Calculated properties

crystal  space group  system  theory  remark  result  experimental value
NaMnVF₆  P4₂nm  -0.5% biaxial strain parallel to (001)  r²SCAN  -  volume 12.6 Å³/atom  -
TiTaN₂  P6̄m2  pressurized to 2 GPa  GGA-PBEsol  -  volume 9.8 Å³/atom  -
SnSi₂O₆  C2  uniaxial strain ∥ [100]: -1%  LDA  -  calculated smallest direct gap 3.239 eV  -
AlGaNP  Pc  -  SCAN  doubtful: it includes the strain energy of another functional's geometry  energy of formation -0.52 eV/atom  -
SnSi7  R3  -  GFN1-xTB (tight binding)  without LO-TO splitting  top optical phonon 462 cm-1  -
GeSi₂C₃  P6₃mc  -1.6% biaxial strain parallel to (112̄0)  GGA-PBE  -  strain normal to the (11-20) plane 0.598 %  -
CoPt3GeSi3  Pm  +2% biaxial strain in the (010) plane  r2SCAN+rVV10  -  density of states within about 0.2 eV of the Fermi level 0.274 states/eV per atom; energy relative to the unstrained cell 9.380 meV/atom; mean in-plane stress, positive in tension 5.141 GPa  -
CaGaGeH  P3m1  -  PBE+D3  -  mean electron mass 0.21 m_e  -
MnV2O6  C2/m  -  LDA  -  net moment 0.55 μB/atom  -
Co₂Ni₂Cu  R3̄m  -  GGA-PBE  -  net moment 0.88 μB/atom  -
CrMnSb2O6  R3  -  PBE+U  -  volume 13.2 Å³/atom  -
chalcopyrite MgSiN₂  -  -  HSE  -  calculated band gap 4.72 eV  MgSiN2 (Pna21): band gap = 5.6 eV (X-ray emission and absorption)
fluorite-type SiO2  Fm-3m  -  GGA-PBE  -  calculated band gap 1.74 eV  SiO2 (amorphous, fused silica): band gap = 9.0 eV (298 K)
RbSn₂As₃O₁₂  R3̄  lattice fixed to that of RbSn₂P₃O₁₂  PBEsol+D3  -  calculated band gap 2.90 eV  -
ordered CoGe₀.₂₅Si₀.₇₅  R3  +1% biaxial strain parallel to (0001)  GGA-PBEsol  -  strain normal to the (0001) plane -0.751 %  -
CaMg₂As₂  P3̄m1  +1.6% equibiaxial strain in (0001), other strain components zero  GW (G0W0 from PBE)  -  calculated smallest direct gap 2.083 eV  -
LiMn₃Fe₂O₈  R3m  -  GGA-PBEsol  -  net moment 0.86 μB/atom  -
PbZnTe₂  R3̄m  pressurized to 2 GPa  r²SCAN  -  density of states within about 0.2 eV of the Fermi level 0.127 states/eV per atom  -
Nb3HfO8  Immm  -  r2SCAN+rVV10  -  density of states within about 0.4 eV of the Fermi level 0.282 states/eV per atom; energy relative to the Cmmm order -41.21 meV/atom  -
YNbO₄  P2₁  -2.4% biaxial strain parallel to (100)  GGA-PBEsol  -  energy relative to the unstrained cell 12.07 meV/atom; mean in-plane stress, positive in tension -6.445 GPa  -
PbGe₃  Cm  lattice fixed to that of SnGe₃  r²SCAN  -  density of states within about 0.4 eV of the Fermi level 0.115 states/eV per atom  -
TiSiO₄  P6̄m2  -  LDA  doubtful  hole mass (harmonic mean over directions) 1.666 m_e  -
wurtzite InN  P63mc  at 1.5 GPa  PBE+D3(BJ)  without LO-TO splitting  top optical phonon 564 cm-1  InN (F-43m): highest zone-centre phonon = 457 cm⁻¹ (film, Raman scattering)
Cd₃ZnS₂Se₂  P3m1  -  GGA-PBEsol  -  mean electron mass 0.09 m_e  -